| Formula | Symmetry | expt. | Theory | Calculated band gap with SOC [eV] |
|---|---|---|---|---|
| Ca4AuGa | C2/c | - | r2SCAN | 0.00 |
| TaNbO4 | P2/c | - | r2SCAN | 0.00 |
| URhAl | P-62m | band gap = 0 eV (a metal, no gap) | r2SCAN | 0.00 |
| AmOCl | P4/nmm | - | r2SCAN | 0.00 |